## K3Nb2S11 (C2/c)
r²SCAN+rVV10 results
V/N: 26 Å³/atom
measured: volume 26.06 Å³/atom (diffraction)

## Pd₂AgBi₂ (Immm, No. 71)
r2SCAN meta-GGA results
V/N: 21 Å³/atom

## Sc₃RuCu₂ (Cmmm, No. 65)
r2SCAN meta-GGA results
V/N: 17 Å³/atom

## BaNdNpO₆ (P-31c, No. 163)
r2SCAN meta-GGA results
V/N: 18 Å³/atom

## Ti2NbIr (P42/mmc)
r2SCAN meta-GGA results
V/N: 16 Å³/atom

## Sc₄MgC₂Sb (P-6m2, No. 187)
r2SCAN meta-GGA results
V/N: 19 Å³/atom

## RbTc2F11 (Ibam)
r2SCAN meta-GGA results
V/N: 18 Å³/atom

## Sr₂Pd₄Zn₃Ga (P-4m2, No. 115)
r2SCAN meta-GGA results
V/N: 20 Å³/atom